Calculated properties

Formula & Symmetry & System & Method & Remark & Result & measured \\
\hline
KN3 & R-3m & - & DFT-PBEsol & - & Debye temperature derived from elastic moduli 208.9 K & - \\
CsRb2SbF6 & R3 & - & DFT-PBEsol & - & G_H 7.30 GPa; aggregate Young's modulus Y (VRH) 19.55 GPa; elastic constant C11 39.76 GPa; elastic constant C12 25.05 GPa; elastic constant C13 13.34 GPa; elastic constant C33 19.79 GPa & - \\
Pb3InO & Pm-3m & - & DFT-HSE06 & - & lowest zone-centre optic mode frequency (negative when imaginary) -83.95 cm-1 & - \\
YScIn2N4 & P4mm & +2% equibiaxial strain in (001), other strain components zero & DFT-PBEsol & - & E_strained − E_unstrained 11.79 meV atom⁻¹; average in-plane stress (tensile positive) 7.012 GPa & - \\
NbMo5PtAl & Pmm2 & - & DFT-PBEsol & - & bulk modulus B 253 GPa & - \\
Ni2Si & P-62m & - & BEEF-vdW & - & average volume per atom 11 Å3/atom & Ni2Si (P63/mmc): volume 10.51 Å³/atom (diffraction) \\
Mg2Hg4Se5S & Cm & - & DFT-HSE06 & - & shortest center-to-vertex distance in the Se coordination polyhedron 2.572 Å; longest Se–neighbour distance in the first coordination sphere 2.681 Å & - \\
NiAu5 & Cmmm & - & DFT-HSE06 & - & electronic density of states near the Fermi level (within about 0.2 eV) 0.285 states/eV per atom & - \\
Sr3CaLi2 & P4/mmm & fixed Sr3CaZn2 cell & DFT-PBEsol & - & ρλ figure of merit for c-axis transport 19.23 10⁻¹⁶ Ω m² & - \\
TaPd2Ga & P4/mmm & - & DFT-PBEsol & without LO-TO splitting & highest Γ-point phonon frequency 197 cm-1 & - \\
NiAsS & Pmn21 & - & DFT-PBEsol & without LO-TO splitting & highest Γ-point phonon frequency 352 cm-1 & - \\
Pb2SSe & I41/amd & under 3 GPa & r2SCAN+rVV10 & - & calculated E_g^dir 0.378 eV & PbS0.5Se0.5 (alloy, Fm-3m) at ambient pressure: band gap 0.33 eV (300 K) \\
KRb3Sr4As4 & I4mm & - & Hartree-Fock+SOC & - & average volume per atom 44 Å3/atom & - \\
Cd4SeTe3 & Pm & -1.5% equibiaxial strain in (001), other strain components zero & bond-order (force field) & - & E_strained − E_unstrained 4.386 meV atom⁻¹; average in-plane stress (tensile positive) -1.495 GPa & - \\
ZrSn2S3Se3 & P3m1 & - & evGW0@r2SCAN & - & calculated E_g^dir 2.147 eV & - \\
Cu2HgPbS2Se2 & Fmm2 & - & DFT-PBEsol & - & formation enthalpy -0.2 eV per atom & - \\
BiAlF6 & R-3 & at 4 GPa & PET-MAD-S 1.6 (machine-learned potential) & - & average volume per atom 12 Å3/atom & - \\
AlTaO4 & C2/c & - & DFT-PBEsol & - & Al-site bond length averaged over the 8 nearest neighbours 2.190 Å & - \\
Sc3Zn2Al & P-3m1 & - & DFT-PBEsol & - & bulk modulus B 83 GPa & - \\
MgZnSSe & R3m & - & DFT-PBEsol & - & low-frequency dielectric constant 8 & - \\
KPbIrH6 & P3m1 & - & DFT-PBEsol & - & low-frequency dielectric constant 22 & - \\
ScBiSe & P4/nmm & - & DFT-r2SCAN & - & unit cell dimension a 3.883 Å; cell length c 10.23 Å; crystallographic density D_x 7.170 g/cc; average distance from each atom to its closest neighbor 2.831 Å; average distance between Bi and its 5 nearest neighbours 3.106 Å & - \\
Ti2SnAsTe2 & P-4m2 & - & HSE06+D3(BJ) & - & bulk modulus B 108 GPa & - \\
Cd2Hg2SeS3 & C2 & - & vdW-DF3-opt2 & - & calculated band-gap energy 0.0 eV & - \\
W2SnS3Se3 & Cm & -0.8% biaxial strain parallel to (001) & r2SCAN50 & - & calculated band-gap energy 2.7 eV & - \\
Ba2ZrNbO6 & Fm-3m & - & DFT-PBEsol & - & average volume per atom 14 Å3/atom & - \\
AgCo2BO4 & I-42m & - & rVV10 & not the ground state; doubtful & electron band mass 0.32 mₑ & - \\
HfZrMo3Cr & R3m & - & MACE-MPA-0 (machine-learned potential) & - & average volume per atom 17 Å3/atom & - \\
TiTaMo4 & Cmmm & - & PET-MAD-S 1.6 (machine-learned potential) & without LO-TO splitting & highest Γ-point phonon frequency 265 cm-1 & - \\
PtNO2F6 & Cmmm & - & HSE06+D3(BJ) & doubtful: it relaxed to a cell whose proportions differ from the given one's by over 8% & calculated band-gap energy 1.5 eV & - \\
F & I4/m & - & DD-PBE0 & - & calculated E_g^dir 13.23 eV & - \\
In4PAsBi2 & P-42m & - & DFT-r2SCAN & - & crystallographic density D_x 6.296 g/cc; average distance from each atom to its closest neighbor 2.696 Å; unit cell dimension a 6.353 Å; cell length c 6.424 Å; Bi-site bond length averaged over the 4 nearest neighbours 2.868 Å & - \\